formula  space group  case  method  remark  result  experiment
intermetallic CuAl5(101) surface  P4/mmm  13.6 Å thick layer  DFT (r2SCAN)  -  γ_surf 1.11 J m⁻²  -
Fe3Pt2  -  (001) film, about 9 Å thick ({100} on the underlying cubic axes), with Mn for the outermost Fe  MVS  doubtful  electron work function 4.18 eV  -
CdSr2Ca2O5  Cm  -  SevenNet-l3i5 (machine-learned potential)  -  heat of formation -2.47 eV/atom  -
VPt2Pd6  Fmmm  neutral Pd vacancy (next to 8 Pd, 2 Pt and 2 V), 27-atom cell, from the pure elements  DFT (r2SCAN)  -  E_form 1.23 eV  -
intermetallic MgLa2Zn(110) surface  P4/mmm  8.0 Å thick layer  DFT (r2SCAN)  -  γ_surf 0.85 J m⁻²  -
Rb2As2SSe3  P1  neutral selenium on the sulfur site, 32-site supercell  hybrid DFT (HSE06)  -  theoretical largest E_g near the Fermi energy 2.252 eV; theoretical ε(lowest unoccupied) − ε(highest occupied) 2.252 eV  -
intermetallic Mo3Cu4Al4  Cm  silver substitutional on copper (site 4 of 4), 1 of 12 replaced  DFT (r2SCAN)  -  density of states within about 0.4 eV of the Fermi energy 0.486 states/eV per atom  -
La2Pd5Ge2  P4/mmm  -  DFT (r2SCAN)  -  a 4.376 Å; length of lattice vector c 9.000 Å  -
intermetallic MnPd2Au  P4/mmm  neutral palladium-site vacancy, 32-atom supercell, referenced to the pure elements  SevenNet-0 (machine-learned potential)  doubtful: it relaxed to a cell whose proportions differ from the given one's by over 8%  E_form 1.10 eV  -
RhLaAsO  P4/nmm  neutral rhodium-site vacancy, 32-site supercell  DFT (r2SCAN)  -  density of states within about 0.4 eV of the Fermi energy 0.379 states/eV per atom  -
Sb3AsSe6  P2_1/m  two-dimensional structure, 1 ML  HSE06+D3  -  ionisation energy 5.39 eV  -
silver gallium selenide AgGaSe2  P-4m2  neutral silver on the selenium site, 32-site supercell  HSEsol  -  theoretical largest E_g near the Fermi energy 0.489 eV; theoretical ε(lowest unoccupied) − ε(highest occupied) 0.000 eV  undoped AgGaSe2 (I-42d): band gap 1.83 eV
Al2Cu2Se2TeS  P1  -  PBEsol+D3(BJ)  -  conduction-band effective mass 0.17 m_e  -
HgNaPO4  Cmcm  -  DFT (r2SCAN)  -  a 5.858 Å; lattice parameter b 9.396 Å; length of lattice vector c 6.463 Å  -
hafnium tungsten silicide HfWSi  Pnma  antimony substitutional on silicon, 1 of 8 replaced  DFT (r2SCAN)  -  a 6.946 Å; lattice parameter b 3.540 Å; length of lattice vector c 8.205 Å; doped-site bond distance d_avg, averaged over the 9 nearest neighbours 2.789 Å; relative change in volume per atom 2.380 %  -
corundum-type Ti2O3  R-3c  gold substitutional on titanium, 25% Au-doped  BEEF-vdW  -  density of states within about 0.4 eV of the Fermi energy 0.706 states/eV per atom  -
Ga3In5Te4Se4  Cm  two-dimensional structure, 1 ML  rVV10  doubtful  electron affinity 4.50 eV  -
strontium cobalt zinc phosphide SrCoZnP  P4/nmm  (101) face, 10.6 Å thick layer  DFT-PBEsol  -  electron work function 3.35 eV  -
W3TaS4Se4  Imm2  neutral interstitial tantalum, 24-site supercell  r²SCAN+D3(BJ)  -  density of states within about 0.4 eV of the Fermi energy 0.268 states/eV per atom  -
Sn3SiGe4  Amm2  neutral germanium on the silicon site, 32-atom supercell, referenced to the pure elements  DFT (LDA)  doubtful: it includes the strain energy of another functional's geometry  E_form -0.24 eV  -
Cu4ZnAl3  Pmma  -  DFT (r2SCAN)  -  density of states within about 0.4 eV of the Fermi energy 0.187 states/eV per atom  -
PbO2  Pnma  Ta substituting for Pb, 1 in 8  TM  -  density of states within about 0.4 eV of the Fermi energy 0.084 states/eV per atom  -
Y3Sb2S(10-10) surface  P-3m1  14.4 Å thick layer  hybrid DFT (HSE06)  -  electron work function 3.36 eV  -
Fe3Ge  Pm-3m  Cd substituting for Fe, 1 in 24  hybrid DFT (HSE06)  -  density of states within about 0.4 eV of the Fermi energy 0.296 states/eV per atom; spin polarization ratio near the Fermi energy -32.50 %; total spin moment m_s of the cell 65.11 Bohr magnetons; maximum atom-resolved spin moment 3.056 Bohr magnetons  -